Formula; Space group; Case; Method; Result; measured
LiYCu2P2; P-3m1; pair: Cu Li; PET-MAD, in a cluster expansion on structures that the potential relaxed and DFT didn't; "order–disorder T_c (MLIP cluster expansion) 2840 K; fraction of antisite defects at 1000 K (ML potential cluster expansion) 2.6 %; chemical ordering energy from a cluster expansion fitted to a machine-learning potential 78 meV per atom"; -
TlNaO; Pnma; -; r2SCAN+rVV10; "modulus of rigidity (G) 10.5 GPa; modulus of elasticity in tension 28.7 GPa"; -
GaZnY; P63mc; -; PBEsol; electrical resistivity at 300 K 18.1 μΩ cm; -
Ca3SnO; R-3m; -; HSE06; net magnetization 0.00 μB per atom; -
OsTaSb; F-43m; -; r2SCAN; cell volume per atom 19.8 A^3/atom; -
PbRuSrH6; F-43m; -; r2SCAN, static, by perturbation theory; "static Kurtz–Perry effective NLO coefficient d_KP 35.40 pm/V; maximum co-polarised NLO coefficient d in the static limit 48.36 pm/V"; -
ZrAsBr; Pmmn; -; r2SCAN+D4; "minimum energy spacing between the highest and second-highest valence bands near the band edge 0.00 eV; hole effective mass in the lightest direction 0.13 m0; hole effective mass in the heaviest direction 3.55 m0; VB1–VB2 splitting at the VBM 0.02 eV; mean in-plane effective mass of holes m_h* 0.19 m0"; -
WTiB4; Immm; -; r2SCAN; net magnetization 0.00 μB per atom; -
In4PdMgLu; P4/mmm; -; PBEsol; formation enthalpy -0.42 eV atom⁻¹; -
TlCl; Pm-3m; start: r²SCAN; G0W0@r2SCAN; "minimum direct G0W0 band gap (r2SCAN starting point) 3.64 eV; difference between the direct and fundamental band gaps (G0W0 from r2SCAN) 0.00 eV"; smallest direct gap 3.42 eV
La2Pd3Ge5; Ibam; -; a learned potential, at 300 K with vibrations, on a structure that the potential relaxed and DFT didn't; finite-temperature volume V at 300 K (MLIP, vibrations included) 19.28 A^3/atom; -
ScKTe2; R-3m; -; r2SCAN+rVV10; cell volume per atom 31.9 A^3/atom; -
Ba2OI2; Ibam; -; DD-r2SCANH with spin-orbit coupling; DD-r2SCANH minimum direct gap minus fundamental gap 0.29 eV; -
Hf3Mo2Ga3H; P63/mcm; -; PBEsol, Reuss's bound at 300 K; Reuss lower bound on the bulk modulus at T = 300 K from GGA-PBEsol 163.2 GPa; -
Nb2CdO6; P-3; -; HSE06; formation enthalpy -2.42 eV atom⁻¹; -
Hf2Ge; I4/mcm; -; PBEsol; electrical resistivity at 300 K 22.0 μΩ cm; resistivity 40 μΩ cm (polycrystal, 293 K, four-probe)
PdBaAs; P-6m2; -; r2SCAN+rVV10; "density ρ 6.84 g/cc; energy relative to the most stable decomposition products -37 meV per atom; cohesive energy E_c 4.31 eV atom⁻¹; density of states at the Fermi level 0.49 per eV per atom"; -
VPb2O2F5; P-1; -; HSE06; calculated min. direct gap 3.95 eV; -
In4Rh2K; P4/mmm; -; PBE; cell volume per atom 26.6 A^3/atom; -
SnLu2C; P63/mmc; -; r2SCAN; cell volume per atom 20.7 A^3/atom; -
CuHgSeCl; Pbam; -; r2SCAN; calculated Kane energy at the minimum direct band gap 0.00 eV; -
ThCu6Sr5O12; C2/m; -; r2SCAN+rVV10; "density ρ 6.57 g/cc; energy relative to the most stable decomposition products 39 meV per atom; cohesive energy E_c 5.28 eV atom⁻¹; density of states at the Fermi level 0.17 per eV per atom"; -
ZrPI; R-3m; -; r2SCAN; "m*_DOS,e 3.04 m0; smallest principal electron effective mass from r2SCAN 0.76 m0; vertical energy gap from the conduction band edge to the next band up 0.00 eV; valence-band DOS effective mass 0.51 m0; hole effective mass in the lightest direction 0.51 m0; hole effective mass in the heaviest direction 0.71 m0"; -
GaV3Nb2; R-3m; -; r2SCAN; "density ρ 7.52 g/cc; energy relative to the most stable decomposition products 21 meV per atom; cohesive energy E_c 5.14 eV atom⁻¹; density of states at the Fermi level 1.02 per eV per atom"; -
Hg7Br4; P2/m; -; r2SCAN+D4; cell volume per atom 32.1 A^3/atom; -
EuBN; Cmcm; -; r2SCAN; net magnetization 0.00 μB per atom; -
ZnHg2Te2Br2; I212121; temperature: 300; Boltzmann equation in PET-MAD, on a structure that the potential relaxed and DFT didn't; "off-diagonal share of the lattice thermal conductivity at 300 K in an MLIP-based BTE calculation 25 %; Γ_4ph/Γ_total of heat-carrying modes (300 K, BTE, ML potential) 24 %; Λ at κ_cum/κ_L = 0.5 (MLP-based phonon BTE, 300 K) 12.6 nm"; -
Y2Nb3Ge4; P21/c; -; a learned potential, quasi-harmonic to first order, on a structure that the potential relaxed and DFT didn't; "average linear thermal expansion coefficient at 300 K (machine-learning potential) 7.7 ppm/°C; average linear CTE (300–1000 K, MLIP) 8.1 ppm/°C; thermodynamic Grüneisen parameter at 300 K computed with a machine-learned interatomic potential 1.54; thermal pressure coefficient at 300 K from a machine-learning potential 3.19 MPa/K"; -
Be7P2Se4; P63/mmc; -; HSE06; calculated min. direct gap 3.09 eV; -
AuTlSe; Cmcm; -; HSE06; cell volume per atom 30.7 A^3/atom; -
InCaTeI2; P-3m1; -; HSE06; calculated min. direct gap 1.71 eV; -
Mg2Ba; P63/mmc; -; r2SCAN; cell volume per atom 33.9 A^3/atom; volume 34.16 Å³/atom (diffraction)